DFT results

Calculations on stannite-type CZTSe ((110)-plane biaxial strain: -1%) with HISS yield a V/N of 22.8 A^3/atom. Measurements on unstrained Cu2ZnSnSe4 (I-42m) find a volume of 22.93 Å³/atom (diffraction).
Calculations on Y2ZrScSn4 intermetallic (space group Cm) with vdW-DF-cx yield a V/N of 24.8 A^3/atom.
With LDA, we obtain for NbRu2Al (space group Fm-3m) a V/N of 14.2 A^3/atom. Experimentally, it has a volume of 14.43 Å³/atom (diffraction).
Calculations on WRu4Al3 intermetallic (space group I4/mmm) with r²SCAN yield a V/N of 13.7 A^3/atom.